DFT results

| Compound | Symmetry | Case | measured | Theory | Calculated Eg (direct) [eV] |
|---|---|---|---|---|---|
| ZnSe | - | [001] axis strained uniaxially by -2.4% | unstrained ZnSe (cubic, F-43m): band gap = 2.67 eV (300 K) | HSE06@PBE | 2.334 |
| Li₂ZrN₂ | P3̄m1 | uniaxial [112̄0] strain of +2%, laterally clamped | - | PBE | 2.435 |
| LiBaBi | P6₃/mmc | using the LiBaSb cell parameters | - | PBEsol | 0.558 |
| löllingite (FeAs₂) | - | [100] axis strained uniaxially by +1.5% | - | r²SCAN | 0.676 |
| O3-NaRhO2 | R-3m | -1.5% biaxial strain in the (0001) plane | unstrained NaRhO2 (R-3m): band gap = 1.8 eV (298 K, UV-vis diffuse reflectance) | HSE06@PBE | 3.286 |
| CaGaSnH | P3m1 | - | - | HSE06+D3(BJ) | 1.533 |
| B₃N₂P | I4̄m2 | under biaxial strain of -2% in the (100) plane | - | optB88-vdW | 1.542 |
| B1 PbSe | - | under biaxial strain of -0.8% in the (001) plane | unstrained PbSe (rocksalt, Fm-3m): smallest direct gap = 0.29 eV (300 K, direct) | GW (G0W0@PBE) | 0.534 |
| NaAsCO | R3m | - | - | LDA | 2.865 |
| MgGa₂GeN₄ | I4̄ | - | - | r²SCAN | 2.462 |
| NaCl-type CaSe | - | - | smallest direct gap = 4.9 eV (NaCl type, single crystal, 2 K, direct gap at X point) | PBE0@PBE | 4.839 |
| chalcopyrite CuGaSe₂ | - | - | band gap = 1.69 eV (single crystal) | PBEsol+D3 | 0.314 |
| beta-CsCl | - | - | CsCl (CsCl type, Pm-3m): band gap = 8.3 eV (mostly low-temperature values) | LDA | 4.834 |
| ordered Mg₀.₅Hg₀.₅Se | R3m | - | - | HSE06@PBE | 1.063 |
| AlBN₂ | R3m | [0001] axis strained uniaxially by +1% | - | PBE0@PBE | 5.978 |
| cubic diamond (C) | - | under biaxial strain of -1.6% in the (001) plane | unstrained C (diamond, Fd-3m): smallest direct gap = 7.3 eV (298 K) | GW (G0W0@PBE) | 7.277 |
| rock salt MgS | - | - | - | GW (G0W0@PBE) | 5.258 |
| Li₃Sb | Fm3̄m | under +1.8% shear between [001] and [110] | Li3Sb (Fm-3m): smallest direct gap = 3.1 eV (film, optical) | GW (G0W0@LDA) | 3.085 |
| tetragonal PdO | P4₂/mmc | - | optical gap = 0.6 eV (298 K, diffuse reflectance) | HSE06 | 0.898 |
| CaAgTeF | P4/nmm | - | - | LDA | 1.366 |
| cubic BaSnO₃ | - | external pressure of 10 GPa | BaSnO3 (cubic perovskite, Pm-3m) at ambient pressure: smallest direct gap = 3.5 eV (approximate) | GW (G0W0@PBE) | 3.587 |
| ordered Si₀.₅Ge₀.₅ | P6̄m2 | - | - | LDA | 0.656 |
| half-Heusler LiZnAs | F-43m | - | band gap = 1.51 eV | HSE06@PBE | 1.550 |
| ordered AlAs₀.₅Sb₀.₅ | P4̄m2 | [001] axis strained uniaxially by -1.2% | - | HSE06 | 1.416 |